DFT results

G0W0 and the Wannier-Mott model, for the lowest exciton, which may be dark or indirect gives chalcopyrite lithium gallium ditelluride (on the r2SCAN+rVV10 structure) (remark: estimated for the indirect exciton, with the direct one at 3.00 eV, and with the binding by the Wannier–Mott model) a theoretical optical bandgap (E_g^opt) of 2.91 eV. In the lab, it shows a band gap of 2.41 eV.
RPBE predicts that MnPS3 (manganese thiophosphate) (C2/m, #12) (remark: it relaxed far from the starting structure) has a spin moment at the Mn site of 4.28 μB. When it is measured, the ordered moment is 4.43 μB (for Mn, by neutron diffraction).
vdW-DF2 predicts that rock-salt titanium(III) nitride (Fm-3m, #225) (remark: without LO-TO splitting) has a highest-frequency Γ mode without LO–TO splitting of 459 cm-1.
revPBE+D3 gives wurtzite cadmium(II) selenide a bulk elastic modulus of 50 GPa. In experiments on it, the bulk modulus is 55 GPa.
r2SCAN0 predicts that LiGaS2 (lithium gallium disulfide) (Pna21, #33) (on the r2SCAN structure) has a theoretical direct gap E_g^dir of 5.26 eV. When it is measured, the band gap is 4.15 eV.
SCAN predicts that layered perovskite SRO214 (I4/mmm, #139) has a magnetization M of 0.29 μB per atom.
r2SCAN0 gives elpasolite caesium silver bismuth bromide (on the r2SCAN+rVV10 structure) a theoretical direct gap E_g^dir of 4.13 eV. In experiments on Cs2AgBiBr6 (Fm-3m), the smallest direct gap is 2.5 eV (film, optical absorption).
DFT (r2SCAN) predicts that OsGe2 (osmium digermanide) (C2/m, #12) has a formation energy from the elements of -0.06 eV per atom.
DFT (PBE) predicts that blue vitriol (CuSO4·5H2O) has a magnetization M of 0.05 μB per atom.
revPBE+D3 predicts that BeAlSiO4(OH) (P21/c) has a bulk elastic modulus of 144 GPa. Experimentally, it has a bulk modulus of 159 GPa (euclase, single crystal, isothermal, pressure derivative assumed 4, static compression).
optB86b-vdW predicts that Eu3S4 (trieuropium tetrasulfide) (I-43d, #220) has a formation energy from the elements of -2.12 eV per atom.
rev-vdW-DF2 gives GdAl2 (Fd-3m) an elastic stiffness constant C33 of 165 GPa, an elastic stiffness constant C44 of 58.2 GPa and an elastic stiffness constant C66 of 58.2 GPa. In the lab, GdAl2 (Fd-3m) shows a C44 of 64.61 GPa (4 K, measured elastic constants).
revTPSS predicts that smithsonite (ZnCO3) (R-3c) has a theoretical E_gap of 3.83 eV.
r2SCAN+D4 gives Co4Nb2O9 (P-3c1, #165) a cell length a of 5.130 Å and a c lattice constant of 14.066 Å. Measurements on Co4Nb2O9 (P-3c1) find a = 5.177, c = 14.168 Å (diffraction).
rVV10 predicts that Ba2GaSe4 (P21/c, #14) has a formation energy from the elements of -1.45 eV per atom.
DFT (PBEsol) predicts that Sr2CdGe2OS6 (P-421m, #113) has a theoretical E_gap of 2.33 eV. In the lab, it shows a band gap of 3.13 eV (powder, 295 K, diffuse reflectance).